Computed values

AM05 gives 2H-SiC [P63mc] (-1.2% biaxial strain in the (10-10) plane) a mean atomic volume of 10.3 Å^3/atom. Measurements on unstrained SiC (P63mc) find a volume of 10.34 Å³/atom (diffraction).
DFT-PBEsol predicts that tetragonal BaTi3O6 [No. 123] has a mean atomic volume of 11.7 Å^3/atom.
DFT-PBEsol gives cubic Ni4TiSnO8 [No. 216] (remark: not the ground state) a mean atomic volume of 10.5 Å^3/atom.
DFT-PBEsol gives Cu a mean atomic volume of 11.3 Å^3/atom. In the lab, it shows a volume of 11.60 Å³/atom (diffraction).
DFT-PBE gives hexagonal Na3Sb (-0.8% biaxial strain in the (0001) plane) a mean atomic volume of 29.4 Å^3/atom. In the lab, unstrained Na3Sb (P63/mmc) shows a volume of 29.48 Å³/atom (diffraction).
DFT-PBEsol gives GeScSbSe4 [I-4m2] (-2.4% uniaxial strain along [001]) a mean atomic volume of 23.6 Å^3/atom.
PBE+U gives tetragonal BaSnZr2O6 [No. 123] a mean atomic volume of 14.9 Å^3/atom.
DFT-PBEsol predicts that orthorhombic ordered In0.5Ga0.5Te [No. 23] (+1% biaxial strain in the (010) plane) has a mean atomic volume of 28.9 Å^3/atom.
DFT (LDA) gives InS [I4/mcm] (-2.25% uniaxial strain along [110]) a mean atomic volume of 23.0 Å^3/atom. As measured, unstrained InS (Pnnm) has a volume of 23.29 Å³/atom (diffraction).
DFT-r2SCAN gives B3NPAs [Cm] (at 5 GPa) a mean atomic volume of 10.1 Å^3/atom.
SevenNet-0 (machine-learned potential) predicts that CsCl-type PdMn (+1.5% biaxial strain in the (110) plane) has a mean atomic volume of 15.5 Å^3/atom. Experiment gives unstrained PdMn (Pm-3m) a volume of 15.63 Å³/atom (diffraction).
MACE-MPA-0 (machine-learned potential) predicts that GaAl2BN4 [P3m1] (at 6 GPa) has a mean atomic volume of 9.5 Å^3/atom.
DFT-PBE gives orthorhombic BSi2N [No. 25] a mean atomic volume of 11.1 Å^3/atom.
PBE+U predicts that trigonal CsVSe2O8 [No. 150] has a mean atomic volume of 18.9 Å^3/atom.
DFT-PBEsol predicts that monoclinic ordered Cd0.75Zn0.25Se [No. 8] (-1% biaxial strain in the (010) plane) has a mean atomic volume of 26.5 Å^3/atom.
DFT-PBEsol predicts that rocksalt TaC has a mean atomic volume of 11.0 Å^3/atom. In experiments on it, the volume is 11.04 Å³/atom (diffraction).
PET-OMAD-S (machine-learned potential) gives TaMo [P4/nmm] a mean atomic volume of 16.4 Å^3/atom.
DFT-r2SCAN predicts that tetragonal TaP4 [No. 123] has a mean atomic volume of 16.7 Å^3/atom.
PET-MAD-S 1.6 (machine-learned potential) gives InAl2N3 [Cm] a mean atomic volume of 12.0 Å^3/atom.
DFT-PBEsol gives tetragonal Hg2Ca2AsSb [No. 99] a mean atomic volume of 28.5 Å^3/atom.
DFT-PBE gives tetragonal Bi2O2Se [No. 139] a mean atomic volume of 19.6 Å^3/atom. Measurements on it find a volume of 18.49 Å³/atom (diffraction).
PET-OMAD-S (machine-learned potential) gives hexagonal ordered W0.8Mo0.2N [No. 187] (+1% uniaxial strain along [0001]) a mean atomic volume of 10.1 Å^3/atom.
PBE+D3(BJ) predicts that 3R beta-In2Se3 (+3% biaxial strain in the (0001) plane) has a mean atomic volume of 25.4 Å^3/atom. As measured, unstrained In2Se3 (R-3m) has a volume of 27.85 Å³/atom (diffraction).
PET-OMat-S (machine-learned potential) gives rhombohedral NaAgClBr [No. 160] (+0.75% biaxial strain in the (0001) plane) a mean atomic volume of 24.6 Å^3/atom.